First-principles data

[LDA] HfTiS4 (space group Cmmm): calculated band-gap energy = 0.00 eV
[GGA-PBE] HfSnSSe3 (space group P3m1), +1.5% biaxial strain in the (0001) plane: calculated band-gap energy = 0.51 eV
[GGA-PBE] SnWO5 (space group Pmn2_1, no. 31), -1.5% biaxial strain in the (010) plane: calculated band-gap energy = 0.86 eV
[HSE06@PBE] LiAg3Cl4 (space group C2/m, no. 12), +3% biaxial strain in the (001) plane: calculated band-gap energy = 2.80 eV
[HSE06@PBE] HfS3 (space group P2_1/m, no. 11), -3% uniaxial strain along [001], other dimensions held: calculated band-gap energy = 1.96 eV; vs experiment: unstrained HfS3 (monoclinic P2_1/m, P21/m): band gap = 2.45 eV (single crystal, UV-VIS absorption)
[GGA-PBE] hexagonal La2O2S (space group P-3m1, no. 164), +6.75% shear strain between [11-20] and [1-100]: calculated band-gap energy = 2.90 eV
[WC] ordered Hf0.5Zr0.5O2 (space group P-4m2, no. 115), -0.8% uniaxial strain along [110]: calculated band-gap energy = 4.23 eV
[GGA-PBEsol] AlRh2 (space group I4/mmm): calculated band-gap energy = 0.00 eV
[HSE06@PBE] Sn2CO6 (space group C222, no. 21), at 3 GPa: calculated band-gap energy = 3.44 eV
[PW91] cubic Laves phase ScIr2, +1.6% biaxial strain in the (110) plane, other dimensions held: calculated band-gap energy = 0.00 eV; vs experiment: unstrained ScIr2 (C15, Fd-3m): band gap = 0 eV (a metal, no gap)
[GGA-PBE] ordered Sn1.5Si3.5C (space group P3m1, no. 156), at 8 GPa: calculated band-gap energy = 0.00 eV
[GGA-PBEsol] Pt2Mo-type VNi2, -3% uniaxial strain along [010]: calculated band-gap energy = 0.00 eV